Computed values

Crystal	Space group	System	experimental value	Theory	Remark	Result
Ni<sub>3</sub>S<sub>4</sub>	Fd-3m, #227	-	Curie temperature 20 K (roughly)	r²SCAN	-	T<sub>Curie</sub> 220 K; MFA critical temperature T<sub>c</sub> 283 K; Curie-Weiss temperature θ<sub>CW</sub> -299 K; spin stiffness D 6010 meV Å²; exchange stiffness constant 5.0 pJ/m
Sr<sub>8</sub>Cu<sub>3</sub>In<sub>4</sub>N<sub>5</sub>	Immm, #71	electrons	-	r²SCAN + spin-orbit coupling	The undoped crystal's own electrons and holes change the coefficient by 10 μV/K or more up to 10²¹ per cm³ at 300 K, up to 10²¹ at 600 K and up to 10²¹ at 900 K, and the second set's often at heavier doping and lower temperature too. Those values, of which some even have their sign reversed, hang on the overlap, and on giving electrons and holes the same relaxation time. r2SCAN can close a real gap	peak τ-scaled power factor σS²/τ at 600 K 0.36 ×10¹⁰ W/(m K² s)
Fe<sub>2</sub>AlB<sub>2</sub> MAB phase	-	-	-	r²SCAN	-	C<sub>V</sub> at 50 K 4.0 J/(mol K)
monoclinic RbTaO<sub>3</sub>	C2/m, #12	substitutional vanadium impurity at the tantalum site, site 4i at 0.26 0 0.7, in the growth that favours it most	-	r²SCAN with HSE06 band edges	-	formation energy in the +1 charge state with the Fermi level at the valence band maximum -0.02 eV; formation energy in the 0 charge state with the Fermi level at the valence band maximum 1.02 eV